Calculated properties

Compound, Symmetry, System, Functional, Volume [Å³ per atom], observed
cadmium telluride (CdTe), -, at 8 GPa, PET-MAD-S 1.6 (machine-learned potential), 30.4, CdTe (F-43m) at ambient pressure: volume = 34.01 Å³/atom (diffraction)
rock-salt lithium chloride, -, -, WC, 16.4, volume = 17.00 Å³/atom (diffraction)
fluorite-type strontium bromide, -, -, RPBE, 36.9, SrBr2 (P4/n): volume = 32.08 Å³/atom (diffraction)
fluorite-type AuGa2, -, -, DFT-PBEsol, 18.8, volume = 18.57 Å³/atom (diffraction)
α-boron suboxide, -, -, PET-OMAD-S (machine-learned potential), 7.3, volume = 7.34 Å³/atom (diffraction)
Mg1 O3 Zn2, #119, -, DFT-PBEsol, 11.8, -
gallium arsenide (GaAs), -, +1.5% biaxial strain in the (111) plane, MS2, 23.0, unstrained GaAs (F-43m): volume = 22.59 Å³/atom (diffraction)
aluminum arsenide (AlAs), -, -, GFN1-xTB (tight binding), 21.7, volume = 22.67 Å³/atom (diffraction)